Simulation summary

Task: estimate the G0W0 with spin-orbit coupling result for cadmium phosphorus triselenide (Cd2P2Se6) [R-3].
Answer: theoretical VBM–CBM gap 2.32 eV
In experiments on it, the band gap is 2.28 eV (rhombohedral).

Task: estimate the r2SCAN+rVV10 result for MgMoSeO6 [P21212].
Answer: theoretical VBM–CBM gap 3.62 eV

Task: estimate the GW (G0W0@r2SCAN) result for CsBeBr3 [R3m].
Answer: theoretical VBM–CBM gap 7.16 eV

Task: estimate the TASK result for silver niobium oxide (AgNbO3) [R3c].
Answer: theoretical VBM–CBM gap 2.64 eV
Experimentally, AgNbO3 (Pbcm) has a band gap of 2.8 eV (polycrystal, UV-vis absorption).